{"compound": "SrMg2Sb2", "space_group": "P-3m1", "lab value": "volume = 29.96 Å³/atom (diffraction)", "method": "PBE", "volume [Å³/atom]": 30.8}
{"compound": "ordered NaTa0.5Nb0.5O3", "space_group": "R3", "method": "PBE", "volume [Å³/atom]": 12.3}
{"compound": "Y3In2N5", "space_group": "R-3m", "method": "PET-OMat-S (machine-learned potential)", "energy of formation [eV/atom]": -0.97}
{"compound": "AgLi3Se2", "space_group": "Cmme", "method": "PBE", "theoretical band gap [eV]": 1.21}
{"compound": "MgAl2S2Se2", "space_group": "R-3m", "system": "-2.4% biaxial strain in the (0001) plane", "method": "PBE+D3(BJ)", "remark": "without LO-TO splitting", "top optical phonon [cm-1]": 587}
{"compound": "SmPd2Ga2", "space_group": "I4/mmm", "method": "r2SCAN", "net moment [μB/atom]": 1.19}
{"compound": "Ag2InSb", "space_group": "P4/mmm", "method": "PET-OMat-S (machine-learned potential)", "shear modulus (Hill average) [GPa]": 6.84, "Young's modulus (Hill average) [GPa]": 19.75, "elastic constant C11 [GPa]": 67.65, "elastic constant C12 [GPa]": 51.05, "elastic constant C13 [GPa]": 51.89, "elastic constant C33 [GPa]": 82.86}
{"compound": "β-tridymite SiO2", "space_group": "P63/mmc", "system": "+1.5% shear strain between [0001] and [1-100]", "method": "PBE", "remark": "doubtful", "hole mass (harmonic mean over directions) [m_e]": 1.502}
{"compound": "CdMnS2", "space_group": "R3m", "method": "PBEsol", "remark": "not the ground state", "lattice constant a [Å]": 4.029, "lattice constant c [Å]": 19.55, "density [g/cm³]": 4.196, "mean distance to the nearest neighbour [Å]": 2.416}
{"compound": "Ge3Si11", "space_group": "R3m", "system": "+0.5% uniaxial strain along [0001]", "method": "GFN1-xTB (tight binding)", "mean electron mass [m_e]": 0.34}
{"compound": "WNb2C3", "space_group": "P-3m1", "system": "at 10 GPa", "method": "PBE", "volume [Å³/atom]": 10.7}
{"compound": "Ta2NbN3", "space_group": "P3", "system": "-0.8% uniaxial strain along [11-20]", "method": "r2SCAN", "remark": "doubtful: the average over energy may be far from the value at the Fermi level itself, and can even change the other way", "density of states within about 0.4 eV of the Fermi level [states/eV per atom]": 0.109}